crystal & space group & case & method & result & experimental value \\
\hline
Al2BAs3 & I-4m2 & - & PBEsol+D3(BJ) & atomic volume 19 A^3/atom & - \\
C15 Pt₂La & - & - & PBEsol & average DOS within approximately ±0.2 eV of the Fermi level 0.361 states/eV per atom & - \\
MgZnO₂ & P3m1 & -1.5% biaxial strain in the (0001) plane & LDA & strain energy 3.684 meV per atom; average in-plane stress (tensile positive) -3.301 GPa & - \\
YCd & Pm-3m & - & BLYP & atomic volume 27 A^3/atom & volume = 25.72 Å³/atom (diffraction) \\
W₇Mo & Pm-3 & - & PBEsol & a 5.028 Å; mass density 18.07 g/cm3; nearest-neighbor distance averaged over all atoms 2.588 Å & - \\
Li4BrCl3 & Pm-3m & - & PBEsol & atomic volume 17 A^3/atom & - \\
α-tungsten carbide & - & -2.4% uniaxial strain along [0001] & r2SCAN & average DOS within approximately ±0.2 eV of the Fermi level 0.144 states/eV per atom; strain energy 18.41 meV per atom; longitudinal stress in uniaxial tension (+) or compression (−) -23.61 GPa & - \\
TiHfCN & P4/mmm & - & PBEsol & elastic stiffness constant C13 105.8 GPa; elastic stiffness constant C33 559.9 GPa; elastic stiffness constant C44 173.3 GPa; polarization-averaged intraband plasma energy 5.951 eV; unscreened plasma energy in the basal plane 5.872 eV; Drude ħω_p (c-axis component) 6.105 eV & - \\